First-principles data

DFT (PBE) gives orthorhombic nickel germanide (space group Pnma, #62) a length of lattice vector a of 5.390 Å, a lattice parameter b of 3.484 Å, a unit cell dimension c of 5.835 Å, a density of 7.960 g cm⁻³, a mean NN distance of 2.352 Å and a shortest Ge nearest-neighbour distance of 2.352 Å. Experimentally, it has a = 5.4, b = 3.45, c = 5.85 Å (powder, X-ray diffraction, on the paper's own axes).

DFT (PBEsol) predicts that Si$_{2}$GeN$_{4}$ (space group P2$_{1}$/m, #11) ((100) in-plane biaxial strain of +2.4%) (remark: doubtful) has an elastic strain energy of 16.49 meV/atom.

PBE+D3 gives RbCuTe (space group P4/nmm) (remark: without LO-TO splitting) a top zone-centre optical mode of 131 cm-1.

WC gives CrZrCN (space group P4/mmm, #123) (remark: not the ground state) a net magnetization of 0.63 μB per atom.

DFT (PBEsol) gives calcite-type aluminum orthoborate (space group R$\bar{3}$c, #167) ((0001) in-plane biaxial strain of -3%) an elastic strain energy of 29.32 meV/atom and an average in-plane normal stress (+ tensile, − compressive) of -20.04 GPa.

rVV10 gives scacchite (manganese(II) chloride) (remark: not the ground state) a mean atomic volume of 22.9 Å^3/atom.

SevenNet-l3i5 (machine-learned potential) predicts that Ta$_{3}$SbO$_{10}$ (space group Pmm2, #25) has a mean atomic volume of 14.2 Å^3/atom.

DFT (PBEsol) predicts that RbMg$_{4}$ScAs$_{4}$ (space group P2/m, #10) ((001) in-plane biaxial strain of +3%) has an orientationally averaged effective hole mass (harmonic average) of 0.231 m_e, an elastic strain energy of 12.06 meV/atom and an average in-plane normal stress (+ tensile, − compressive) of 2.669 GPa.

MACE-MPA-0 (machine-learned potential) predicts that ZnSiSb2 (space group P4/mmm) (remark: doubtful: it relaxed to a cell whose proportions differ from the given one's by over 8%) has a mean atomic volume of 21.8 Å^3/atom.

DFT (PBE) gives a sheet of GaSbBr$_{6}$ (+6% in-plane biaxial strain) a mean NN distance of 2.648 Å, a thickness between the outermost atoms of 3.001 Å, a shortest Br nearest-neighbour distance of 2.613 Å and a longest Br bond length in the first coordination shell of 2.896 Å.

DFT (PBEsol) gives Li$_{2}$VSe$_{2}$ (space group Fmm2, #42) ((001) in-plane biaxial strain of +2%) a density of states within about 0.2 eV of the Fermi energy of 0.536 states/eV per atom, a spin polarization near the Fermi level of 92.64 %, a maximum spin magnetic moment on a single atom of 2.414 Bohr magnetons, an elastic strain energy of 3.166 meV/atom and an average in-plane normal stress (+ tensile, − compressive) of 1.323 GPa.

DFT-LDA gives HfZrNbN3 (space group P21/m) (remark: doubtful: it includes the strain energy of another functional's geometry) a formation enthalpy of -1.92 eV atom⁻¹.